Simulation summary

tetragonal ordered MgTiIrIn$_{0.5}$Al$_{0.5}$ (P$\bar{4}$m2), -1% isotropic strain within the (001) plane by evGW0@r²SCAN → computed E$_g$^dir 1.329 eV, median photon energy of the optical transitions 2.971 eV
orthorhombic CaSc$_2$O$_4$ (Pnma), +1.5% [010] uniaxial strain by PBE0 → computed E$_g$^dir 5.957 eV
MgCdPbHgSe4 (I-4), at 1.5 GPa by HSE06 → computed E$_g$^dir 2.353 eV
MgAl2HfO6 (P-3m1) by LDA → computed E$_g$^dir 2.250 eV
hexagonal Xe (P6$_3$/mmc), pressure: 2 GPa by DD-RSH-CAM → computed E$_g$^dir 9.574 eV [observed: Xe (fcc, Fm-3m) at ambient pressure: band gap 9.3 eV]
rhombohedral C$_3$H$_{12}$GaN (R3m), pressure: 2 GPa by HSE06+D3 → computed E$_g$^dir 6.997 eV
tetragonal AlSiTaO$_6$ (P4$_2$nm) by DD-r²SCANH → computed E$_g$^dir 4.929 eV
K5AgO2Se (P4/mmm), -2% uniaxial strain along [001] by HSE06 → computed E$_g$^dir 2.881 eV, directionally averaged hole effective mass (harmonic mean) 1.851 m0, energy difference ΔE with respect to the unstrained lattice 1.917 meV per atom, uniaxial stress σ (positive in tension) -1.109 GPa
orthorhombic BaNb$_2$O$_6$ (Pmma) by TPSSh → computed E$_g$^dir 3.397 eV [observed: BaNb2O6 (C2221): band gap 3.84 eV (powder, diffuse reflectance)]
TlSe-type In$_{0.5}$Ga$_{0.5}$Te, +2% [100] uniaxial strain by HSE06 → computed E$_g$^dir 0.287 eV
hexagonal ordered Ga$_{0.5}$Al$_{0.5}$Se (P$\bar{6}$m2), -1% isotropic strain within the (0001) plane by rev-vdW-DF2 → computed E$_g$^dir 1.392 eV
cubic Sc$_4$C$_3$ (I$\bar{4}$3d) by r²SCANh → computed E$_g$^dir 1.066 eV
monoclinic SeBr$_3$ (Cm), in the TeBr$_3$ lattice by vdW-DF → computed E$_g$^dir 0.641 eV
triclinic PdS$_2$Br$_6$ (P$\bar{1}$) by HSE06+D3 (remark: doubtful: it relaxed to a cell whose proportions differ from the given one's by over 8%) → computed E$_g$^dir 2.589 eV, shear modulus (VRH average) 4.21 GPa, polycrystalline Young's modulus (Hill) 10.94 GPa, ν$_H$ 0.299
ordered Hf$_{0.75}$Ti$_{0.25}$S$_2$, isolated sheet by HSE06 → computed E$_g$^dir 1.603 eV
monoclinic K$_4$Ag$_3$AuZr$_2$S$_8$ (C2), +0.8% [001] uniaxial strain by HSE06 → computed E$_g$^dir 2.623 eV
CIF3 (Cmc21), +1.5% biaxial strain in the (010) plane by LDA → computed E$_g$^dir 3.449 eV
monoclinic KP$_3$O$_8$ (C2/m) by DD-r²SCANH → computed E$_g$^dir 9.575 eV, median photon energy of the optical transitions 18.52 eV
C14H14N4O6 (P-1), at 1.5 GPa by r²SCAN+rVV10 → computed E$_g$^dir 2.288 eV
tetragonal Sr$_2$Cu$_2$MgO$_2$Se$_2$ (I4/mmm), pressure: 8 GPa by HSE06 → computed E$_g$^dir 2.922 eV, directionally averaged hole effective mass (harmonic mean) 0.569 m0
hexagonal NaGaPH (P6$_3$mc) by SCAN → computed E$_g$^dir 2.705 eV
orthorhombic C$_{13}$H$_6$F$_3$I$_2$N (P2$_1$2$_1$2$_1$) by HSE06+D3 → computed E$_g$^dir 3.349 eV
tetragonal CO$_2$ (P4$_2$/mnm) by HISS → computed E$_g$^dir 9.753 eV
orthorhombic Sr$_2$MgBi$_2$ (Cmc2$_1$) by HSE06 → computed E$_g$^dir 1.036 eV
orthorhombic SiI$_3$At (Pmn2$_1$) by DSH → computed E$_g$^dir 4.495 eV
CdAuF5 (P-1) by PBEsol → computed E$_g$^dir 2.385 eV
triclinic C$_9$H$_7$As$_3$ (P$\bar{1}$), pressure: 2 GPa by HSE06+D3(BJ) → computed E$_g$^dir 1.059 eV
tetragonal ordered Mg$_{0.125}$Cd$_{0.75}$Zn$_{0.125}$S (P$\bar{4}$2m) by LC-ωPBE → computed E$_g$^dir 7.475 eV
chalcopyrite LiGaTe$_2$ by GW (G0W0@PBE) → computed E$_g$^dir 2.796 eV [observed: band gap 2.41 eV]
rhombohedral ZnIn$_2$Se$_4$ (R3m), (0001) in-plane biaxial strain of +3%, no out-of-plane cell relaxation by r²SCAN+D3(BJ) → computed E$_g$^dir 0.186 eV [observed: unstrained ZnIn2Se4 (alloy, I-42m): smallest direct gap 1.82 eV]
MgHgZn2O4 (I-42m) by HSE06 → computed E$_g$^dir 1.776 eV, directionally averaged hole effective mass (harmonic mean) 1.130 m0
tetragonal Ba$_4$CdO$_5$ (I4/m), in the Ba$_4$SrO$_5$ lattice by B3LYP+SOC → computed E$_g$^dir 3.597 eV